DFT results

A (010)-oriented surface of PtPdGeSi (space group P21/m, monoclinic) (7.2 Å thick film) was studied in r2SCAN (remark: doubtful: it includes the strain energy of another functional's geometry), where its surface energy equals 1.38 J/m².

Within HSE06@PBE, a (11-20)-oriented surface of CuPt-type InAlP2 (8.0 Å thick film) is found to have a calculated band gap of 2.10 eV. Experimentally, In0.5Al0.5P (zincblende random alloy, F-43m) has a smallest direct gap of 2.6 eV (film, low-temperature optical absorption).

HfNF (space group F-43m) was studied in PET-OMAD-S (machine-learned potential), where its volume equals 11.2 Å³ per atom.

A (100)-oriented surface of Co2ZrSi2 (space group I4/mmm, tetragonal) (3.7 Å thick film) was studied in optB86b-vdW, where its density of states within about 0.2 eV of the Fermi level equals 0.882 states/eV per atom.